Computed values

According to r²SCAN+rVV10, Pd substituting for Ni (site 1 of 2) in Ni3Al2 in Fdd2 (1 in 18) has a density of states within about 0.4 eV of the Fermi level of 0.595 states/eV per atom.
According to LDA, the (11-20) surface of Fe6Co in R-3 (5.2 Å film) has a work function of 4.4 eV.
At the MS0 level, Sr4Sn2Bi5 in P2/m (remark: doubtful: it includes the strain energy of another functional's geometry) shows a formation energy of -0.6 eV per atom.
At the GGA-PBEsol level, hexagonal antiperovskite NaBa3N shows a density of states within about 0.4 eV of the Fermi level of 0.821 states/eV per atom.
According to PET-OMat-S (machine-learned potential), TiMnSb in Pnma has a bulk modulus of 87 GPa.
According to r²SCAN+SOC, the (0001) surface of Mg3Hf3Zr in P63/m (9.9 Å film) has a surface energy of 1.4 J/m².
At the LDA level, a (110)-oriented surface of AgIn5 in P4/mmm (6.9 Å thick film) (remark: doubtful: it includes the strain energy of another functional's geometry) shows a surface energy of 0.6 J/m².
According to r²SCAN, Zr4IrGa in I422 has a density of states within about 0.4 eV of the Fermi level of 0.980 states/eV per atom.
At the r²SCAN+SOC level, Cd2SnGeAs4 in I-42m shows a density of states within about 0.4 eV of the Fermi level of 0.118 states/eV per atom.
According to GGA-PBEsol, a (100)-oriented surface of Pd3AuIn in Cmcm (4.6 Å thick film) has a work function of 5.1 eV.
At the SCAN0 level, neutral antisite Ca on the Sr sublattice in SrCaHgP2 in Cmc21 (30-atom supercell) shows a calculated widest gap near the Fermi level of 1.883 eV and a calculated gap between filled and empty levels of 1.883 eV.
According to HSE06, substitutional Co on the Ni site (4-fold site) in Y2RhNi3Ga4 in C222 (site fraction 1/9) has a density of states within about 0.4 eV of the Fermi level of 0.435 states/eV per atom.
At the rev-vdW-DF2 level, a two-dimensional structure of HfPtS4 in C2/m (2-layer-thick film) shows a cleavage energy of 0.3 J/m².
At the r²SCAN+SOC level, In8MgSe7 in P3m1 (two solute atoms far from each other) (remark: doubtful: it includes the strain energy of another functional's geometry) shows an interaction energy of the pair (negative for attraction) of -1.343 eV.
According to r²SCAN+D3(BJ), a (111)-oriented surface of Cs2PoAt6 in Fm-3m (20.7 Å thick film) has an electron affinity of 4.2 eV.
At the mBEEF level, the (001) surface of ScMnGe in I4/mmm (6.7 Å film) (remark: doubtful: it includes the strain energy of another functional's geometry) shows a surface energy of 0.9 J/m².
At the SevenNet-0 (machine-learned potential) level, Tl2MnSnCl6 in R-3 (remark: not the ground state) shows a volume of 29 Å³ per atom.
At the TASK level, Ga2Al3PSb3As in C2 (remark: doubtful) shows a mean electron effective mass of 0.21 electron masses.
According to r²SCAN+D3(BJ), a sheet of MgMoO4 in C2/c (1 layer) has a cleavage energy of 0.4 J/m².
According to SOGGA, MgCd2CuO4 in Cmmm has a net magnetic moment of 0.1 μB per atom.
At the r²SCAN level, the (11-20) surface of Sr2Ca4La in P3m1 (9.7 Å film) shows a calculated band gap of 0.0 eV.
At the PET-OMAD-S (machine-learned potential) level, a neutral C vacancy (site 1 of 2) in TaNbC2 in R3m (28-atom supercell, elemental reference states) shows a formation energy of 1.2 eV.
At the v2-sregTM level, substitutional N on the O site (4-fold site) in La2Nb2O5S2 in I4/mmm (N doping level: 10%) shows a density of states within about 0.4 eV of the Fermi level of 0.321 states/eV per atom.
At the HSE06+D3(BJ) level, Cr substituting for Mo (next to 3 S and 3 Se) in MoSSe in P3m1 (1 in 12) shows a calculated widest gap near the Fermi level of 0.910 eV and a calculated gap between filled and empty levels of 0.910 eV. Measurements on MoSSe (Janus 1H monolayer, P3m1) find an optical gap of 1.75 eV (monolayer, 77 K, photoluminescence).
According to r²SCAN, Ti5WZn2 in I4/mmm has a lattice constant a of 4.495 Å, a lattice constant c of 12.64 Å, a density of 7.201 g/cm³, a mean distance to the nearest neighbour of 2.744 Å and a shortest distance between two atoms of 2.742 Å.
According to GGA-PBEsol, a (010)-oriented surface of Pt2B in Fddd (8.6 Å thick film) has a work function of 5.4 eV.
According to r²SCAN+D3(BJ), a (110)-oriented surface of Mg4ZrZn5 in P4/mmm (4.5 Å thick film) has a work function of 3.6 eV.
According to LDA, substitutional Nb on the Ta site in TaS2 (tantalum disulfide) in R-3m (site fraction 1/8) has a density of states within about 0.4 eV of the Fermi level of 0.471 states/eV per atom.
At the MACE-MPA-0 (machine-learned potential) level, Ag2AlBSe4 in I-4 shows a volume of 23 Å³ per atom.
According to GGA-PBEsol, substitutional Sb on the Ca site (site 1 of 2) in Ca2ZnTeO6 in R3 (site fraction 1/6) has a calculated widest gap near the Fermi level of 1.019 eV and a calculated gap between filled and empty levels of 0.000 eV.
At the r²SCAN level, RbSrCl3 in P4/mbm shows an elastic constant C44 of 8.49 GPa, a Poisson's ratio (Hill average) of 0.309, a longitudinal speed of sound in a polycrystal of 3.647 km/s, a transverse speed of sound in a polycrystal of 1.916 km/s and an elastic Debye temperature of 196.9 K.
According to optB88-vdW, Ba2LaTaO6 in R-3 has a calculated widest gap near the Fermi level of 3.682 eV and a calculated gap between filled and empty levels of 3.682 eV.